Calculated properties

We ran r2SCAN on monoclinic CsS (Cm, monoclinic) and found that its mean atomic volume is 44.9 A^3/atom. Measurements on CsS (Immm) find a volume of 43.97 Å³/atom (diffraction).
We ran r2SCAN+rVV10 on monoclinic AgAsSe3 (P21, monoclinic) and found that its mean atomic volume is 24.7 A^3/atom.
We ran r2SCAN on triclinic Sr2MnOS3 (P1, triclinic) and found that its mean atomic volume is 22.9 A^3/atom.
We ran r2SCAN+rVV10 on monoclinic La2Ni2Se5 (P21/m, monoclinic) and found that its mean atomic volume is 22.0 A^3/atom.
We ran r2SCAN+rVV10 on tetragonal La2TiAu4O2 (I4/mmm, tetragonal) and found that its mean atomic volume is 17.7 A^3/atom.
When tetragonal CrO(PO4) (P42/mbc, tetragonal) is calculated with r2SCAN+U, the mean atomic volume is 12.3 A^3/atom.
We ran r2SCAN on hexagonal WFe (P63/mmc, hexagonal) and found that its mean atomic volume is 13.7 A^3/atom.
We ran r2SCAN+rVV10 on FeCN4H7S (P-1) and found that its mean atomic volume is 10.2 A^3/atom.
When monoclinic Hf5C2 (Cm, monoclinic) is calculated with r2SCAN, the mean atomic volume is 17.2 A^3/atom.
We ran r2SCAN+U on monoclinic Cu2Ni2O5 (C2/c, monoclinic) and found that its mean atomic volume is 10.4 A^3/atom.
When monoclinic CoInF7 (C2/c, monoclinic) is calculated with r2SCAN+U+rVV10, the mean atomic volume is 13.3 A^3/atom.
When monoclinic TiTa3N6 (Cm, monoclinic) is calculated with r2SCAN, the mean atomic volume is 11.8 A^3/atom.
When tetragonal CrTi2O6 (P42/mnm, tetragonal) is calculated with r2SCAN+U, the mean atomic volume is 10.1 A^3/atom.
We ran r2SCAN+U on monoclinic Mo3O5 (C2/c, monoclinic) and found that its mean atomic volume is 11.8 A^3/atom.
We ran r2SCAN on orthorhombic Cu3Zn3In (Pmmm, orthorhombic) and found that its mean atomic volume is 14.5 A^3/atom.
When Mg5Si6 (C2/m) (no spin) is calculated with r2SCAN, the mean atomic volume is 18.0 A^3/atom.
When tetragonal MnFeO(PO4) (P4122, tetragonal) is calculated with r2SCAN+U, the mean atomic volume is 11.5 A^3/atom.
We ran r2SCAN on trigonal ZnBe5N4 (P3m1, trigonal) and found that its mean atomic volume is 7.5 A^3/atom.
When monoclinic Ti2Mo3Al5 (C2/m, monoclinic) is calculated with r2SCAN, the mean atomic volume is 15.3 A^3/atom.
When Sm4EuNi3C (Cmcm) is calculated with r2SCAN, the mean atomic volume is 22.4 A^3/atom.
When chalcopyrite BeCN2 is calculated with r2SCAN+rVV10, the mean atomic volume is 6.1 A^3/atom.
When triclinic Tl2InTaS5 (P-1, triclinic) is calculated with r2SCAN, the mean atomic volume is 27.1 A^3/atom.
When monoclinic Bi4PoTe4Se (C2/m, monoclinic) is calculated with rev-vdW-DF2, the mean atomic volume is 34.3 A^3/atom.
We ran r2SCAN on orthorhombic Ti2MoN4 (Cmmm, orthorhombic) and found that its mean atomic volume is 10.6 A^3/atom.